Calculations on W₅HfTa₂ (space group P4̄m2) with PBEsol+SOC yield a DOS near E_F (about ±0.2 eV) of 0.680 states/eV per atom.
Calculations on VWC₂ (space group Amm2) with MS-PBEl (remark: doubtful: it includes the strain energy of another functional's geometry) yield a formation energy from the elements of -0.09 eV/atom.
Experiment gives ZrPdSn (F-43m) a density of 8.32 g/cm³ (AgAsMg type, powder, X-ray density) and a = 6.321 Å (diffraction). With r²SCAN, we obtain for ZrPdSn (space group F-43m) a density ρ of 8.162 g/cm^3, an average nearest-neighbor distance ⟨d_NN⟩ of 2.755 Å, a unit-cell parameter a of 6.361 Å and a Zr-site bond length averaged over the 4 nearest neighbours of 2.755 Å.
Calculations on W3Zn2CdAl6 (space group Fmmm) with PET-OMat-S (machine-learned potential) yield a volume of 15.5 Å³ per atom.